DFT results

- tetragonal RuTa: TM atomic volume 15.7 Å³/atom; vs experimental value: volume 15.37 Å³/atom (diffraction)
- tetragonal UAsSe (space group P4/nmm): DFT-r2SCAN formation energy from the elements -1.35 eV atom⁻¹
- monoclinic YbHOSe (space group P21/m): DFT-HSE06 (remark: doubtful) hole effective mass (harmonic mean over directions) 0.711 m_0
- tetragonal InHg2LiSe2S2 (space group P-4), -1% biaxial strain in the (001) plane: DFT-r2SCAN m_e* 0.14 m_0
- tetragonal lithium orthoniobate (Li3NbO4) (space group I-42m): DFT-PBEsol C33 85.75 GPa, C44 46.93 GPa, Poisson's ratio (Hill) 0.290, longitudinal wave velocity of the polycrystalline aggregate 5.711 km s⁻¹, transverse wave speed c_T in a polycrystalline solid 3.108 km s⁻¹, Debye temperature from elastic constants 459.8 K
- tetragonal Bi8CoZnRh2 (space group I4/mmm): DFT-r2SCAN density of electronic states g(E) within roughly 0.4 eV on either side of the Fermi level 0.489 states/eV per atom
- tetragonal zinc selenate (ZnSeO4) (space group I41/a), on the lattice of ZnMoO4: LAK theoretical min. direct gap 2.439 eV
- trigonal Re7Nb2 (space group P-3m1): MACE-MPA-0 (machine-learned potential) atomic volume 15.6 Å³/atom
- ilmenite-type zinc metasilicate, +1% biaxial strain in the (10-10) plane: LAK theoretical E_g 4.70 eV
- tetragonal Ba3GeTe4 (space group P4/mmm): MACE-MPA-0 (machine-learned potential) (remark: without LO-TO splitting) maximum zone-center phonon frequency (no LO-TO splitting) 133 1/cm
- cubic krypton (Kr) (space group Fm-3m): HSE06+D3 atomic volume 55.9 Å³/atom
- trigonal Hf3ScC2S2 (space group P3m1): DFT-r2SCAN atomic volume 14.9 Å³/atom
- Pb2MgZnS4 (space group Pmmm): SevenNet-0 (machine-learned potential) formation energy from the elements -0.57 eV atom⁻¹
- monoclinic ordered PbS0.25Se0.5Te0.25 (space group C2/m): rev-vdW-DF2 (remark: doubtful) m_e* 0.12 m_0
- monoclinic PtSn2TiSe8 (space group P2/m): vdW-DF2 B_0 28 GPa
- ScAg3As2O8 (space group C2/m): DFT-HSE06 formation energy from the elements -1.43 eV atom⁻¹